We ran r²SCAN+rVV10 on Sr3TeS2 (space group P-3m1) (remark: without LO-TO splitting) and found that its highest phonon wavenumber at q = 0 (without LO–TO splitting) is 250 1/cm. We ran DFT-r2SCAN on double perovskite Ba2HoSbO6 (remark: without LO-TO splitting) and found that its highest phonon wavenumber at q = 0 (without LO–TO splitting) is 764 1/cm. When Sr2GaIrO6 (space group C2/m) is calculated with DFT-r2SCAN (remark: has imaginary modes; without LO-TO splitting), the highest phonon wavenumber at q = 0 (without LO–TO splitting) is 798 1/cm. When LBO (LiB3O5) is calculated with DFT-r2SCAN (remark: without LO-TO splitting), the highest phonon wavenumber at q = 0 (without LO–TO splitting) is 1512 1/cm. When orthorhombic AgTaO3 (space group Cmcm) is calculated with DFT-r2SCAN (remark: has imaginary modes; without LO-TO splitting), the highest phonon wavenumber at q = 0 (without LO–TO splitting) is 930 1/cm. When ZrCuSiP (space group P4/nmm) is calculated with DFT-r2SCAN (remark: without LO-TO splitting), the highest phonon wavenumber at q = 0 (without LO–TO splitting) is 331 1/cm. When YbOCl (space group R-3m) is calculated with r²SCAN+rVV10 (remark: without LO-TO splitting), the highest phonon wavenumber at q = 0 (without LO–TO splitting) is 486 1/cm. When YRu2Ge2 (space group I4/mmm) is calculated with DFT-r2SCAN (remark: without LO-TO splitting), the highest phonon wavenumber at q = 0 (without LO–TO splitting) is 294 1/cm. We ran r²SCAN+rVV10 on Sr2ZnP2 (space group Ibam) (remark: without LO-TO splitting) and found that its highest phonon wavenumber at q = 0 (without LO–TO splitting) is 298 1/cm. We ran r²SCAN+rVV10 on Ca2SiSe4 (space group Ama2) (remark: without LO-TO splitting) and found that its highest phonon wavenumber at q = 0 (without LO–TO splitting) is 438 1/cm. We ran r²SCAN+rVV10 on ramanite-(Rb) (RbB5O6(OH)4·2H2O) (remark: without LO-TO splitting) and found that its highest phonon wavenumber at q = 0 (without LO–TO splitting) is 3517 1/cm. We ran r²SCAN+U on GaGeMoO6 (space group P42nm) (remark: without LO-TO splitting) and found that its highest phonon wavenumber at q = 0 (without LO–TO splitting) is 834 1/cm. We ran DFT-r2SCAN on SrNi2As2 (space group I4/mmm) (remark: without LO-TO splitting) and found that its highest phonon wavenumber at q = 0 (without LO–TO splitting) is 240 1/cm. When Sr(BH4)2 (space group Pbcn) is calculated with DFT-r2SCAN (remark: without LO-TO splitting), the highest phonon wavenumber at q = 0 (without LO–TO splitting) is 2456 1/cm. When LiNbO3-type ZnTiO3 is calculated with DFT-r2SCAN (remark: without LO-TO splitting), the highest phonon wavenumber at q = 0 (without LO–TO splitting) is 783 1/cm. We ran DFT-r2SCAN on Sn7GeO16 (space group Immm) (remark: without LO-TO splitting) and found that its highest phonon wavenumber at q = 0 (without LO–TO splitting) is 785 1/cm. We ran DFT-r2SCAN on KPt2S3 (space group R-3m) (remark: without LO-TO splitting) and found that its highest phonon wavenumber at q = 0 (without LO–TO splitting) is 353 1/cm. When TiVO3 (space group R-3) is calculated with PBEsol+U (remark: without LO-TO splitting), the highest phonon wavenumber at q = 0 (without LO–TO splitting) is 619 1/cm. When LaVO4 (space group P4/nbm) is calculated with DFT-r2SCAN (remark: without LO-TO splitting), the highest phonon wavenumber at q = 0 (without LO–TO splitting) is 823 1/cm. Experiment gives LaVO4 (P21/c) a highest zone-centre phonon of 882 cm⁻¹ (single crystal, polarized Raman). When B2 HfPd is calculated with DFT-r2SCAN (remark: has imaginary modes; without LO-TO splitting), the highest phonon wavenumber at q = 0 (without LO–TO splitting) is 123 1/cm. When Rb2Zr3OF12 (space group R-3m) is calculated with DFT-r2SCAN (remark: without LO-TO splitting), the highest phonon wavenumber at q = 0 (without LO–TO splitting) is 661 1/cm. We ran DFT-r2SCAN on Sr2CoN2 (space group I4/mmm) (remark: without LO-TO splitting) and found that its highest phonon wavenumber at q = 0 (without LO–TO splitting) is 735 1/cm. We ran DFT-r2SCAN on Mg3In (space group P63/mmc) (remark: without LO-TO splitting) and found that its highest phonon wavenumber at q = 0 (without LO–TO splitting) is 255 1/cm. When TaVF6 (space group R-3m) is calculated with r²SCAN+U (remark: has imaginary modes; without LO-TO splitting), the highest phonon wavenumber at q = 0 (without LO–TO splitting) is 662 1/cm.